Calculated properties

[GGA-PBEsol] Ni5Ge3 (Cmmm, orthorhombic): atomic volume = 11.7 A^3/atom
[GGA-PBE] Hf3TiN4 (I4/mmm), +1.2% biaxial strain in the (001) plane: atomic volume = 11.5 A^3/atom
[GGA-PBEsol] ordered Sn0.25Si0.25Ge0.5 (R3m, rhombohedral): atomic volume = 24.8 A^3/atom
[PBE+D3] alpha-GaN: atomic volume = 11.7 A^3/atom; vs lab value: volume = 11.52 Å³/atom (diffraction)